Calculated properties

At the PBE0 level, ordered Ge0.375Si0.625 in #25 (biaxial ε_∥ = +1%, (001) plane) (remark: doubtful: the step to a band edge, which was taken from another method's bands, may not hold here) shows a computed lowest direct bandgap of 1.652 eV.
At the DFT (PBEsol) level, Na2PtO2 in Immm (+0.5% uniaxial strain along [001]) shows an energy difference ΔE with respect to the unstrained lattice of 0.050 meV per atom and a uniaxial normal stress (compression negative) of 0.510 GPa.
At the vdW-DF2 level, Ba3ZrTi2O9 in Pmm2 shows a computed E_gap of 2.14 eV.
At the DFT-LDA level, Cu3Sn in #194 shows a lowest zone-center optical phonon frequency (negative if imaginary) of 86.89 cm-1.
Measurements on Na3As (P63/mmc) find a volume of 25.17 Å³/atom (diffraction). At the optB86b-vdW level, Na3As in #194 shows an atomic volume of 24.8 Å³/atom.
According to PET-OMat-S (machine-learned potential), IrMoO4 in #65 (under 15 GPa pressure) (remark: not the ground state) has an atomic volume of 10.8 Å³/atom.
According to DFT-LDA, ZrNbSi2 in #47 (at the lattice parameters of ZrHfSi2) has a mean nearest-neighbor separation of 2.701 Å and an average nearest-neighbor distance at the 12-coordinate Nb site of 2.895 Å.
According to DFT-LDA, TiSi2C2Sn in #156 has a net magnetic moment μ of 0.03 μB/atom.
At the DFT-LDA level, Y3TlP4 in #221 shows an incompressibility of 91 GPa.
According to rSCAN, ZrV4C3 in #194 (under 5 GPa pressure) has a density of states within about 0.4 eV of the Fermi energy of 0.660 states/eV per atom.
According to DFT (PBE), LaIr3Si2 in #191 (biaxial ε_∥ = -2%, (0001) plane) has an energy difference ΔE with respect to the unstrained lattice of 15.46 meV per atom and an average in-plane stress (σ_xx + σ_yy)/2 (tensile > 0) of -7.383 GPa.
According to DFT (PBE), In2Ga3Al3N8 in Cm (+0.5% uniaxial strain along [001]) has a maximum distance from In to its first-shell neighbors of 2.157 Å and a mean lateral strain ε_lat of -0.131 %.